First-principles data

| crystal | space group | case | theory | remark | highest phonon wavenumber at q = 0 (without LO–TO splitting) [cm⁻¹] | lab value |
|---|---|---|---|---|---|---|
| BaMgSe2 | R-3m | at 6 GPa | PBE | without LO-TO splitting | 255 | - |
| CdHg₄ZnS₆ | Cm, #8 | - | PBEsol | without LO-TO splitting | 299 | - |
| cubic CsPbBr₃ | - | -2.4% strain along [111], no Poisson relaxation | SevenNet-l3i5 (machine-learned potential) | without LO-TO splitting | 87 | - |
| β-LiAl | Fd-3m | - | PBEsol | without LO-TO splitting | 368 | - |
| HfN | Fm3̄m, #225 | same cell size and shape as NbN | PBEsol | without LO-TO splitting | 588 | - |
| C | R-3m | +1.6% biaxial strain in the (0001) plane, other dimensions held | LDA | without LO-TO splitting | 1519 | unstrained C (diamond, Fd-3m): highest zone-centre phonon = 1333 cm⁻¹ (single crystal, confocal micro-Raman) |
| K3Cl2Br | I4/mmm | - | PBE | without LO-TO splitting | 136 | - |
| YPbPI₂ | P6̄m2, #187 | at a pressure of 2 GPa | PBE+D3(BJ) | without LO-TO splitting | 373 | - |
| CsCl-type CoAl | - | -0.5% (001) biaxial strain | CHGNet 0.3.0 (machine-learned potential) | without LO-TO splitting | 224 | - |
| Li5TaS5 | C2/m | - | MACE-MPA-0 (machine-learned potential) | without LO-TO splitting | 382 | - |
| Sb₂InP₃ | P6̄m2, #187 | - | MACE-MPA-0 (machine-learned potential) | without LO-TO splitting | 222 | - |
| ZnGeN₂ | P3m1, #156 | +1.5% (0001) biaxial strain | PET-OMat-S+D3(BJ) (machine-learned potential) | without LO-TO splitting | 739 | unstrained ZnGeN2 (Pna21): highest zone-centre phonon = 785.9 cm⁻¹ (single crystal, polarized micro-Raman) |